Simulation summary

When InAl4PSb4 (I-4) is calculated with r2SCAN, the volume is 28.3 Å³ per atom. When AlWTiHf2N5 (Imm2) is calculated with PBEsol, the volume is 10.1 Å³ per atom. When WIr2Co (Cmcm) is calculated with MACE-MPA-0 (machine-learned potential), the volume is 13.8 Å³ per atom. When Mn2CoPdNi2 (P4/mmm) (at 4 GPa) is calculated with HSE06 (remark: doubtful: the cell isn't fully relaxed), the volume is 13.1 Å³ per atom. When In3Al2Sb3As2 (Cm) (under biaxial strain of -1% in the (001) plane) is calculated with PBEsol, the volume is 29.2 Å³ per atom. When MnAg2Sn (Fm-3m) is calculated with PET-OMat-S (machine-learned potential), the volume is 18.7 Å³ per atom. When SrSe2 (Pnma) is calculated with MACE-MPA-0 (machine-learned potential) (remark: doubtful), the volume is 30.1 Å³ per atom. When HfNi7 (P-6m2) is calculated with MACE-MPA-0 (machine-learned potential), the volume is 11.9 Å³ per atom. We ran SevenNet-0 (machine-learned potential) on FePd2Ag (P4/mmm) (remark: doubtful: it relaxed to a cell whose proportions differ from the given one's by over 8%) and found that its volume is 15.3 Å³ per atom. When MgIrZn2O6 (R3) (at 15 GPa) is calculated with MACE-MPA-0 (machine-learned potential), the volume is 10.0 Å³ per atom. In the lab, unstrained MnFe2Si (Fm-3m) shows a volume of 10.92 Å³/atom (diffraction). We ran PBEsol on Heusler MnFe2Si (under biaxial strain of -1.5% in the (001) plane) and found that its volume is 10.6 Å³ per atom. As measured, NaSn2As2 (R-3m) has a volume of 25.55 Å³/atom (diffraction). When NaSn2As2 (R-3m) is calculated with PBEsol, the volume is 25.5 Å³ per atom.